TaReB in Cmcm, No. 63 / PBE / enthalpy of formation: -0.50 eV per atom
V5W2Os in Amm2, No. 38 / r2SCAN / enthalpy of formation: -0.13 eV per atom
RhVO4 in P21, No. 4 / r²SCAN+rVV10 / enthalpy of formation: -1.90 eV per atom
Mn2TiSn in Fm-3m, No. 225 / r2SCAN / total magnetic moment per atom: 1.28 Bohr magnetons per atom
TlYCl2F2 in P4/mmm, No. 123 / r2SCAN / crystallographic density D_x: 4.16 g/cm³ / cohesive energy per atom: 4.69 eV per atom
ordered CsAuBr0.5Cl2.5 in Cmmm, No. 65 / r²SCAN+rVV10 / crystallographic density D_x: 5.09 g/cm³ / ΔE vs. competing phases: 1 meV atom⁻¹ / cohesive energy per atom: 2.99 eV per atom
LiMn8Ge3 in I-4m2 / r2SCAN / largest local moment: 3.81 Bohr magnetons / magnetic polarization J: 0.33 T / unsigned degree of spin polarisation at E_F: 50 % / E(lowest non-FM order) − E(FM): -172 meV per magnetic atom
YbAl2Ge2 in P-3m1, No. 164 / r2SCAN / enthalpy of formation: -0.50 eV per atom
NiVCl6 in P312, No. 149 / r²SCAN+U / volume: 24.3 A^3/atom
CaAl2SiO6 in C2, No. 5 / r2SCAN / high-frequency dielectric constant ε_∞ (r2SCAN): 2.98
Ho2PoS2 in Immm / HSE06 (remark: 4f levels left out) / calculated electronic band gap: 2.15 eV
ThUSb2N2 in P4/nmm, No. 129 / r2SCAN (remark: the magnetic order is undecided) / largest local moment: 1.60 Bohr magnetons / magnetic polarization J: 0.17 T / unsigned degree of spin polarisation at E_F: 4 % / E(lowest non-FM order) − E(FM): 3 meV per magnetic atom
ZrFe4Pt in F-43m, No. 216 / r2SCAN / volume: 13.8 A^3/atom
CsFeSiO4 in P63 / r²SCAN+U / largest local moment: 3.82 Bohr magnetons / magnetic polarization J: 0.00 T / E(lowest non-FM order) − E(FM): -11 meV per magnetic atom
KNbO3 in Pm-3m / PBE / bulk modulus K: 176 GPa [experimental value: KNbO3 (Amm2): bulk modulus = 142 GPa (high-pressure X-ray diffraction)]
Heusler GdAu2In / r2SCAN / unsigned degree of spin polarisation at E_F: 26 %